At the PBE level, BaGeF6 (space group Fm-3m) shows a magnetic moment per atom of 0.0 μB/atom.

According to the learned potential PET-MAD (on structures that it relaxed and DFT didn't), Na₅Y₂Te₄Cl₃ (space group No. 156) (ion: Na, by: vacancy) has an E_m for Na vacancy migration (ML potential) of 0.28 eV.

At the r2SCAN level, SrMnAsF (space group No. 129) shows an E_f of -2.2 eV/atom.

According to HSEsol, Ba₂SrAg₃P₃ (space group No. 189) has a V/N of 25 A^3/atom.

Experimentally, MoO3 (rhombic, Pnma) has a density of 4.7 g/cm³ and a cohesive energy of 5.5367 eV per atom (0 K). At the r2SCAN+rVV10 level, MoO₃ (space group No. 63) shows a ρ of 4.30 g/cm^3, an energy above the convex hull of competing phases of 129 meV atom⁻¹ and a cohesion energy of 5.60 eV/atom.

At the r2SCAN level, Tl₂IrS₂Cl (space group No. 11) shows an E_f of -0.6 eV/atom.

In the lab, Ba3P14 (P21/c) shows a volume of 24.94 Å³/atom (diffraction). At the r2SCAN+rVV10 level, Ba₃P₁₄ (space group No. 5) shows a V/N of 26 A^3/atom.

At the r2SCAN+U level, MnUF₆ (space group No. 225) shows a maximum local magnetic moment of 4.26 Bohr magnetons, a saturation magnetization of 0.52 T and an energy advantage of parallel spin alignment over the best alternative arrangement of 11 meV per magnetic atom.

At the r2SCAN level, MnNiZn (space group No. 107) shows a V/N of 13 A^3/atom.

At the HSEsol level, Cs2CaI2Br2 (space group I4/mmm) shows a V/N of 43 A^3/atom.

At the PBE level, K₂NiP₂ (space group No. 63) shows an E_f of -0.3 eV/atom.

At the r2SCAN+rVV10 level, MnCoPt₂ (space group No. 123) shows an E_f of -0.4 eV/atom.